Q: What does DFT-r2SCAN give for Cd₅Se₄Te (R3m)?
A: The formation energy per atom is -0.71 eV per atom.

Task: estimate the AFQMC result for Al₂BaS₄ (I422).
Answer: energy of cohesion 4.781 eV per atom

Q: What does PET-OMat-S (machine-learned potential) give for CdP₄Sn₂Sr (I4̄)?
A: The bulk modulus is 42 GPa.

Task: estimate the DFT-r2SCAN result for zincblende GaN (+3% [110]/[001] shear strain) (remark: without LO-TO splitting).
Answer: highest Γ-point phonon frequency 556 cm-1
Experiment gives unstrained GaN (F-43m) a highest zone-centre phonon of 552 cm⁻¹.

Q: What does WC give for CuGe₂PdSc (I4̄m2)?
A: The density of states within about 0.2 eV of the Fermi energy is 0.365 states/eV per atom.

Q: What does DFT-PBEsol give for MgO₃V (Cmcm) (+0.8% isotropic strain within the (100) plane)?
A: The largest single-site spin moment (m_max) is 0.757 Bohr magnetons, the elastic strain energy is 1.440 meV per atom and the mean biaxial stress (tension positive) is 2.058 GPa.

Task: estimate the DFT-r2SCAN result for BiKO₆Ti₂ (P4mm).
Answer: density ρ 5.736 g/cm3, average nearest-neighbour interatomic distance 1.987 Å, lattice constant a 5.484 Å and average distance from the K site to its 8 nearest neighbors 2.750 Å
In experiments on K0.5Bi0.5TiO3 (alloy, tetragonal, P4mm), the density is 5.77 g/cm³ (ceramic, 298 K, X-ray density, powder XRD Rietveld).

Task: estimate the LAK result for AlB₄N₅ (I4̄m2).
Answer: orientationally averaged effective hole mass (harmonic average) 0.942 mₑ

Task: estimate the DFT-PBEsol result for AsGaIn₃P₃ (Amm2) (+1% isotropic strain within the (001) plane) (remark: without LO-TO splitting).
Answer: highest Γ-point phonon frequency 326 cm-1

Task: estimate the DFT-PBEsol result for Ga₂Ge₂LaY (P3̄m1) (remark: doubtful: the cell's symmetry or starting geometry may have kept it from a lower structure).
Answer: mean atomic volume 21.2 Å³ per atom

Task: estimate the DFT-r2SCAN result for MgSSeZn (Cc).
Answer: mean atomic volume 22.7 Å³ per atom

Task: estimate the DFT-HSE06 result for Ge₂SiSn (P3m1) ((0001) biaxial strain, ε∥ = +3%, ε⊥ = 0).
Answer: density of states within about 0.2 eV of the Fermi energy 0.025 states/eV per atom

Q: What does HSEsol give for AsHf₄N₂Te (P6̄m2) (lattice parameters set to Hf₄C₂AsTe values)?
A: The density of states within about 0.2 eV of the Fermi energy is 0.346 states/eV per atom.

Q: What does DFT-PBEsol give for Ca₂H₂Te (I4/mmm)?
A: The Debye temperature derived from elastic moduli is 349.0 K.

Q: What does DFT (LDA) give for ScRuPtSn (I-4m2)?
A: The density of states within about 0.2 eV of the Fermi energy is 0.259 states/eV per atom and the avg. Fermi velocity vF is 7.475 10⁵ m/s.

Task: estimate the MACE-MPA-0 (machine-learned potential) result for CdSe (P4₂/mnm) (+3.6% [110]/[001] shear strain) (remark: without LO-TO splitting).
Answer: highest Γ-point phonon frequency 178 cm-1